| crystal | space group | case | lab value | functional | V/N [Å³/atom] |
|---|---|---|---|---|---|
| zinc-blende MgSe | #216 | - | - | PET-OMAD-S (machine-learned potential) | 26 |
| t-HfO₂ | - | - | HfO2 (P21/c): volume = 11.53 Å³/atom (diffraction) | HSE06 | 11 |
| ordered Ge₀.₂₅Sn₀.₁₂₅Si₀.₆₂₅ | #8 | - | - | MACE-MPA-0 (machine-learned potential) | 24 |
| ordered Ba₀.₅Sr₀.₅Cd₂InGa | #38 | - | - | PET-OMat-S (machine-learned potential) | 27 |
| Cr₃WSi₈ | #21 | - | - | SevenNet-l3i5 (machine-learned potential) | 12 |
| Y₆Ge₃SeS₂ | #12 | - | - | r2SCAN | 24 |
| RuAl2 | P4/mmm | - | - | r2SCAN | 17 |
| Li₂TiF₆ | #225 | - | Li2TiF6 (P42/mnm): volume = 10.64 Å³/atom (diffraction) | HSE06 | 13 |
| Ti₂W | #139 | -1.5% equibiaxial strain in (001) | - | SevenNet-0 (machine-learned potential) | 16 |
| ordered CsZn₀.₅Mg₀.₅IBr₂ | #139 | - | - | r2SCAN | 34 |
| N2Te3O2 | C2/c | - | - | r2SCAN+D3(BJ) | 18 |
| VNb | #65 | - | - | PET-OMAD-S (machine-learned potential) | 15 |
| NbTi₅C₆ | #164 | - | - | PET-OMat-S (machine-learned potential) | 10 |
| ZrTi₂SiO₈ | #65 | - | - | PBEsol | 10 |
| ordered AlP₀.₈Sb₀.₂ | #119 | - | - | N12 | 21 |
| ordered In₀.₄Ga₀.₆As₀.₄Sb₀.₆ | #160 | -0.5% equibiaxial strain in (101̄0) | - | PET-OMAD-S (machine-learned potential) | 28 |
| Ga2Al2N3As | P3m1 | +3% biaxial strain in the (0001) plane | - | PET-MAD-S 1.6 (machine-learned potential) | 14 |
| VNi₅ | #189 | - | - | BEEF-vdW | 11 |
| ZrAu4 | I4/m | - | - | PBEsol | 18 |
| L21 MnPd₂In | - | pressurized to 5 GPa | - | r2SCAN | 16 |
| AgSnSb | #216 | +2.25% [001] uniaxial strain | - | r2SCAN+rVV10 | 26 |
| tetragonal Fe₂B | #140 | pressurized to 8 GPa | Fe2B (I4/mcm) at ambient pressure: volume = 9.24 Å³/atom (diffraction) | SOGGA | 8 |
| BeCuAgGeTe4 | I-4 | - | - | r2SCAN+SOC | 27 |
| K₂HfCl₂I₄ | #12 | +1.2% [001] uniaxial strain | - | SevenNet-0 (machine-learned potential) | 40 |
| K2BrI | R-3m | - | - | BEEF-vdW | 43 |
| ordered BeSe₀.₂₅Te₀.₇₅ | #115 | pressurized to 4 GPa | - | GFN1-xTB (tight binding) | 20 |
| Hf₂ZnIn | #123 | - | - | HSE06 | 20 |
| NbHfB2 | Amm2 | - | - | LDA | 12 |
| ordered Sc₀.₅In₀.₅N | #166 | - | - | optB88-vdW | 12 |
| AlBiS₂ | #15 | - | - | HSE06 | 22 |
| SrCu₂O₄ | #53 | - | - | PBEsol+U | 13 |
| ZnInAlSe₃S | #1 | - | - | r2SCAN | 25 |